{"compound": "ordered Hf0.5Zr0.5Zn", "space_group": "No. 123", "method": "PET-OMAD-S (machine-learned potential)", "remark": "without LO-TO splitting", "top optical phonon [cm-1]": 185}
{"compound": "ordered Rb2Te0.5Se0.5S2", "space_group": "No. 8", "method": "DFT (r2SCAN)", "remark": "without LO-TO splitting", "top optical phonon [cm-1]": 367}
{"compound": "CaPdNiP2", "space_group": "I-4m2", "system": "+3.6% uniaxial strain along [001], other dimensions held", "method": "hybrid DFT (HSE06)", "density of states within about 0.2 eV of the Fermi level [states/eV per atom]": 0.338, "energy relative to the unstrained cell [meV/atom]": 14.10, "uniaxial stress, positive in tension [GPa]": 7.811}
{"compound": "YB2", "space_group": "No. 63", "method": "hybrid DFT (HSE06)", "volume [Å³/atom]": 14, "lab value": "YB2 (P6/mmm): volume 12.12 Å³/atom (diffraction)"}